How well do first-principles methods describe letovicite (N3H13S2O8)?

### Volume
| source | value | notes |
|---|---|---|
| r2SCAN+rVV10 | 8.23 Å³/atom | calculated |
| measured | 8.65 Å³/atom | 293 K, diffraction |

### Density
| source | value | notes |
|---|---|---|
| r2SCAN+rVV10 | 1.92 g/cm³ | calculated |
| measured | 1.83 g/cm³ | letovicite, artificial |
| measured | 1.831 g/cm³ | - |
| measured | 1.82 g/cm³ | letovicite, triclinic |

### Formation energy
| source | value | notes |
|---|---|---|
| r2SCAN+rVV10 | -0.97 eV/atom | calculated |
| measured | -2207 kJ/mol, or -0.8798 eV/atom | formation enthalpy, 298 K |